r2SCAN run on (001) NbAcO4 surface [No. 88] finished: r2SCAN E_ads(H2, molecular) = -0.10 eV
PBEsol run on forsterite (magnesium orthosilicate) finished: atomic volume = 10 Å³/atom [experiment: volume 10.37 Å³/atom (295 K, diffraction)]
G0W0@r²SCAN run on KPt2S3 [P-3m1] finished: calculated Eg (G0W0) = 2.24 eV
HSE06, as a correction to r²SCAN+rVV10 run on (010) In3AsTe3 surface [No. 8] finished: ionization energy (HSE06) = 5.16 eV, hybrid-functional (HSE06) electron affinity at the most stable facet = 4.71 eV
ensemble Monte Carlo (on r²SCAN's valleys corrected by HSE06) run on BeGeN2 [No. 26], bands: hse06, direction: fastest, kelvin: 300, field: 100, length: 50 finished: Monte Carlo electron mobility along the field = 1100 cm² V⁻¹ s⁻¹
r2SCAN run on SbSiTe3 [R-3] finished: ρ_calc = 5.18 g/cm³, E_hull (compound itself excluded from the hull) = -22 meV per atom, E_coh = 2.95 eV atom⁻¹
r²SCAN+rVV10 run on GaSc4Te3 [No. 13] finished: formation energy per atom = -1.2 eV atom⁻¹
r2SCAN run on Cr4Ta11 [No. 136] finished: mean E_vac for a set of vacancies = 2.99 eV
B3LYP run on SnIn8Si7O28 [No. 8] finished: formation energy per atom = -2.3 eV atom⁻¹
RPBE run on (20-1) CuEr3Ge3 surface [No. 12] finished: RPBE ΔE_ads(*C) = 3.06 eV
HSE06 with spin-orbit coupling run on corundum-type titanium(III) oxide [No. 167] finished: calculated bandgap energy = 0.4 eV [experiment: band gap 0.1 eV (α, approximate value)]
r2SCAN run on (11-1) InBiO4 surface [No. 13] finished: γ_surf = 1.1 J/m^2
r2SCAN run on Co7Pd24Pb [Pm-3m] finished: maximum magnetic moment on an individual atom = 2.32 Bohr magnetons, μ0M = 0.55 T, magnitude of the spin polarization at the Fermi level = 65 %, energy of the lowest non-ferromagnetic order relative to the ferromagnetic state = 13 meV per magnetic atom
r²SCAN+rVV10 run on ThK4O4 [No. 12] finished: atomic volume = 20 Å³/atom
HSE06 run on Rb2MgWO2(PO4)2 [P1] finished: calculated bandgap energy = 4.7 eV
r²SCAN+rVV10 run on Ga3Ba2Ge [No. 69] finished: calculated bandgap energy = 0.0 eV
r2SCAN run on In2GeTe [I-42d], (110) surface finished: ionization energy = 4.8 eV
r²SCAN+rVV10 run on AlV2N [No. 194], without spin polarization finished: bulk modulus B0 = 194 GPa
DD-RSH-CAM run on K4P2O7 (tetrapotassium pyrophosphate) [No. 194] finished: calculated electronic band gap from the dielectric-dependent range-separated hybrid DD-RSH-CAM = 8.55 eV
r²SCAN+rVV10, with faces that a learned potential relaxed and DFT didn't run on Al5AgSe8 [No. 111] finished: energy of formation of a 5 nm nanocrystal based on surface slabs optimised with an ML potential instead of DFT = -0.790 eV atom⁻¹
r2SCAN run on GaInCu2Se4 [No. 121] finished: magnetic moment = 0.0 μB per atom
r²SCAN+rVV10 run on (010) Ca2PO3N surface [No. 62] finished: ionization energy = 5.5 eV
r2SCAN run on Pd4Ge [P-1] finished: formation energy per atom = -0.3 eV atom⁻¹
r2SCAN run on LiNaAs2S4 [No. 1], neutral V_S defect, S-rich growth conditions finished: ΔEf = 1.1 eV
the study of a defect (r²SCAN, against HSE06's band edges, with one trapped carrier's self-interaction removed) run on brookite titanium dioxide [No. 61], Li_i defect finished: formation energy of the defect with the Fermi level at mid-gap, under growth conditions that favour it = -1.15 eV, midgap interstitial formation energy E_form relative to the elemental phase = -2.93 eV
r2SCAN run on (100) NbTi2O6 surface [No. 136] finished: work function = 4.8 eV
r2SCAN run on (010) AlNi3La3 surface [No. 63] (remark: on (010), C next to La, H to La and Ni) finished: energy barrier for CH4 dissociation from the molecularly adsorbed state (r²SCAN) = 0.71 eV, r2SCAN E_act for surface dissociation of CH4 (gas-phase initial state) = 0.611 eV, final-state energy for CH4 dissociation onto adjacent sites (r2SCAN) = -0.71 eV, r²SCAN transition state energy for dissociative chemisorption of CH4 = 0.61 eV
r2SCAN run on Co2FeLu2 [No. 71] finished: ρ_calc = 10.32 g/cm³, E_hull (compound itself excluded from the hull) = 37 meV per atom, E_coh = 4.72 eV atom⁻¹, density of states at the Fermi level = 0.65 per eV per atom
B3LYP run on Cd11InC12N24 [No. 12] finished: formation energy per atom = 0.1 eV atom⁻¹
HSE06 run on MgAs2O6 [No. 162] finished: calculated lowest direct bandgap = 5.62 eV, ρ_calc = 5.02 g/cm³, E_hull (compound itself excluded from the hull) = -38 meV per atom
HSE06+D3 run on W7FeS16 [No. 8], without spin polarization finished: ρ_calc = 7.73 g/cm³
HSE06 run on Tm2CaSe4 [No. 62] finished: formation energy per atom = -2.1 eV atom⁻¹